Simulation summary

Compound  Space group  Case  Functional  Remark  Result  experiment
La2NiSiTe6  P4/mmm  -  PET-OMat-S (machine-learned potential)  -  wavenumber of the lowest-lying optical phonon at the Brillouin zone centre (negative if imaginary) -108.5 1/cm  -
Al$_{2}$BiLaO$_{6}$  P4/nbm, no. 125  -  vdW-DF-cx  -  m$_{h}$* (harmonic average over directions) 1.047 m0; total-energy difference E − E(ordered I$\bar{4}$2m) 3.536 meV atom⁻¹  -
ordered GaP$_{0.5}$As$_{0.5}$  Cm, no. 8  [001] axis strained by +1.6%, remaining dimensions unchanged  PBEsol  -  effective mass of electrons 0.13 m0  -
In$_{2}$CdSiO$_{6}$  P$\bar{6}$m2, no. 187  -  SevenNet-l3i5 (machine-learned potential)  -  wavenumber of the lowest-lying optical phonon at the Brillouin zone centre (negative if imaginary) -207.7 1/cm  -
SnBr$_{2}$  Pnma, no. 62  biaxially strained by -1.2% in the (001) plane  rev-vdW-DF2  -  volume 31 Å3/atom  -
Zr$_{2}$CaSrO$_{6}$  P4/mmm, no. 123  -  revTPSS  doubtful: it includes the strain energy of another functional's geometry  formation energy -3.2 eV per atom  -
SnAu$_{3}$Pd  P3m1, no. 156  ε$_{biax}$ = -2.25% in the (0001) plane, all other strains zero  r2SCAN  -  nearest-neighbor distance averaged over all atoms 2.698 angstrom; smallest first-neighbour distance of tin 2.734 angstrom; maximum distance from Sn to its first-shell neighbors 3.230 angstrom  -
SnTiBa$_{2}$O$_{6}$  P4/mmm, no. 123  biaxially strained by +1% in the (110) plane  r2SCAN  -  cell parameter a 5.754 angstrom; c lattice constant 4.119 angstrom; density 6.542 g/cm3; nearest-neighbor distance averaged over all atoms 2.183 angstrom; smallest first-neighbour distance of titanium 1.965 angstrom; maximum distance from Ti to its first-shell neighbors 2.060 angstrom  -
VAl$_{2}$Fe$_{3}$O$_{8}$  C2/m, no. 12  -  r2SCAN  -  net magnetic moment μ 0.2 μB/atom  -
ScLuSi$_{2}$O$_{7}$  C2, no. 5  biaxially strained by +1.6% in the (010) plane  PBEsol  -  maximum distance from Si to its first-shell neighbors 1.647 angstrom; strain perpendicular to the (010) plane -1.675 %  -
Li$_{6}$TeO$_{6}$  R$\bar{3}$, no. 148  biaxially strained by +2.4% in the (0001) plane  GLLB-SC  -  effective mass of electrons 0.85 m0  -
PdBeF$_{6}$  R$\bar{3}$, no. 148  biaxially strained by -2.4% in the (0001) plane  PBE  -  strain perpendicular to the (0001) plane 1.551 %  -
YSiGeNbO$_{8}$  I$\bar{4}$m2, no. 119  -  revTPSS  -  effective mass of electrons 2.39 m0  -
diopside (MgCaSi$_{2}$O$_{6}$)  -  -  HSE06@PBE  -  computed bandgap 7.3 eV  -
PbSrPI  Pmm2, no. 25  -  HSE06@PBE  -  computed bandgap 0.6 eV  -
MoWSe$_{2}$Te$_{2}$  P3m1, no. 156  -  GW (G0W0@PBE)  doubtful  computed direct band gap 1.693 eV  -
Co$_{3}$RuSi$_{8}$  Cmmm, no. 65  -  GFN1-xTB (tight binding)  -  wavenumber of the lowest-lying optical phonon at the Brillouin zone centre (negative if imaginary) -26.26 1/cm  -
InSbSe$_{3}$  R3m, no. 160  ε$_{biax}$ = +1.5% in the (0001) plane, all other strains zero  MACE-MPA-0+D3(BJ) (machine-learned potential)  -  wavenumber of the lowest-lying optical phonon at the Brillouin zone centre (negative if imaginary) 37.01 1/cm  -
ordered Mg$_{0.5}$Zn$_{0.5}$O  P4/mmm, no. 123  biaxially strained by -2.25% in the (100) plane  LDA  -  static k value 14  -
Ga$_{5}$InAs$_{5}$Sb  P3m1, no. 156  biaxially strained by -1.2% in the (0001) plane  LDA  -  E(ε) − E(0) 3.488 meV atom⁻¹; mean in-plane stress (negative in compression) -1.872 GPa  -
Cu$_{2}$SrS$_{2}$  I4/mmm, no. 139  -  r2SCAN  -  volume 18 Å3/atom  -
BiScO$_{2}$Se  I4mm, no. 107  -  PBE  -  m$_{h}$* (harmonic average over directions) 0.464 m0  -
hexagonal Co$_{2}$Ge  P6$_{3}$/mmc, no. 194  -  SCAN  -  volume 11 Å3/atom  -
SnMgHgSe$_{2}$S$_{2}$  C2, no. 5  -  GLLB-SC  -  computed bandgap 2.5 eV  -
CuF  P63mc  -  PBE  -  density 5.674 g/cm3; nearest-neighbor distance averaged over all atoms 1.933 angstrom; cell parameter a 2.861 angstrom; c lattice constant 6.815 angstrom; mean bond length between the F site and its 4 nearest neighbours 2.144 angstrom  -
Al$_{2}$NiRu  P4/mmm, no. 123  biaxially strained by +2% in the (110) plane  PBEsol  -  strain perpendicular to the (110) plane -1.176 %  -
ordered AlP$_{0.5}$As$_{0.5}$  R3m, no. 160  -  PBEsol  -  bulk modulus B 79 GPa  -
Pt$_{6}$MgCaO$_{8}$  Pm$\bar{3}$, no. 200  -  PBE  -  density 11.49 g/cm3; nearest-neighbor distance averaged over all atoms 2.117 angstrom; cell parameter a 5.818 angstrom; mean bond length between the Mg site and its 8 nearest neighbours 2.398 angstrom  -
CdMgNF  P3m1, no. 156  -  PBE+D3(BJ)  -  volume 15 Å3/atom  -
Ga$_{4}$NPAs$_{2}$  Pmm2, no. 25  -  PBEsol+D3  -  near-Fermi-level density of states (DOS, window half-width ≈ 0.2 eV) 0.192 states/eV per atom  -
rock-salt LuS  Fm$\bar{3}$m, no. 225  -  PBE  -  density 8.774 g/cm3; nearest-neighbor distance averaged over all atoms 2.696 angstrom; cell parameter a 5.391 angstrom; mean bond length between the Lu site and its 6 nearest neighbours 2.696 angstrom  a = 5.356 Å (diffraction)
NbRuCo  Imma  +2% biaxial strain in the (100) plane  AM05  -  near-Fermi-level density of states (DOS, window half-width ≈ 0.2 eV) 1.421 states/eV per atom  -